When ordered Ga0.2Al0.8As(100) (space group Imm2) (8.1 Å film) is calculated with HSE06@PBE (remark: doubtful: the k-points may have missed a band edge, or a crossing of bands), the electron affinity χ is 3.84 eV.
When a sheet of PbSnI4 is calculated with PBEsol, the electron affinity χ is 3.87 eV.
When the (10-11) surface of BeF2 (space group P6222) (13.3 Å film) is calculated with SCAN, the electron affinity χ is 2.49 eV.
We ran r2SCAN+D4 on ordered Mg0.4Zn0.6Te(010) (space group R3m) (4.4 Å film) and found that its electron affinity χ is 2.71 eV.
We ran PBE0@PBE on α-cristobalite SiO2(100) (space group P41212) (10.2 Å film) and found that its electron affinity χ is 3.95 eV. Experiment gives SiO2 (amorphous) an electron affinity of 0.9 eV (300 K, approximate).
When an isolated sheet of BiSb3S3Te3 (space group Cm) (1 layer) is calculated with PBE+D3(BJ) (remark: doubtful), the electron affinity χ is 4.95 eV.
We ran PBEsol on LaSi2NbO8(100) (space group I-4m2) (6.9 Å film) and found that its electron affinity χ is 4.61 eV.
We ran PBEsol on zinc-blende GaSb(110) (4.3 Å film) and found that its electron affinity χ is 3.92 eV. Experiment gives it an electron affinity of 4.06 eV (single crystal, (110) face, photoelectric threshold minus gap).
When a (010) thin film of SnCd2O4 (about 10 Å thick, with Ge for the outermost Cd) is calculated with PBE, the electron affinity χ is 4.67 eV.
When a (110) slab of sphalerite (ZnS) (15.4 Å film) is calculated with PBE, the electron affinity χ is 3.84 eV. When the (110) surface of ZnS (F-43m) is measured, the electron affinity is 3.8 eV ((110) face, photoemission ionisation energy minus band gap).
We ran PBEsol on ordered AlP0.5As0.5(11-20) (space group R3m) (9.9 Å film) and found that its electron affinity χ is 4.73 eV.
We ran rev-vdW-DF2 on a sheet of W2SSe3 (space group P2/m) (2 layers) and found that its electron affinity χ is 4.08 eV.
We ran HSE06@PBE on the (100) surface of CdHgS2 (space group Pmn21) (6.3 Å film) and found that its electron affinity χ is 4.06 eV.
We ran PBE+D3 on a (110) thin film of InSb (about 9 Å thick, with P for the outermost Sb) and found that its electron affinity χ is 4.41 eV.
When the (0001) surface of SnO2 (space group P3121) (6.3 Å film) is calculated with HSE06, the electron affinity χ is 6.11 eV. Experimentally, SnO2 (P42/mnm) has an electron affinity of 4.5 eV.
When an isolated sheet of 3R-MoSe2 (4 layers) is calculated with LDA (remark: doubtful), the electron affinity χ is 4.12 eV.